DFT results

## perovskite KNiF3 in Pm-3m
r²SCAN results
bulk modulus: 91 GPa
measured: bulk modulus 85.07 GPa (perovskite, 298 K, adiabatic, ultrasonic pulse)

## TbB4 in P4/mbm
revPBE results
bulk modulus: 174 GPa
measured: bulk modulus 176.1 GPa (powder, 295 K, diamond-cell XRD to 10 GPa)

## Nb (niobium)
LAK results
bulk modulus: 160 GPa
measured: bulk modulus 173.03 GPa (single crystal, from measured elastic constants)

## BiCuOSe (bismuth copper oxyselenide) in P4/nmm
r2SCANh results
bulk modulus: 90 GPa
measured: bulk modulus 83 GPa (powder, synchrotron XRD in diamond anvil cell)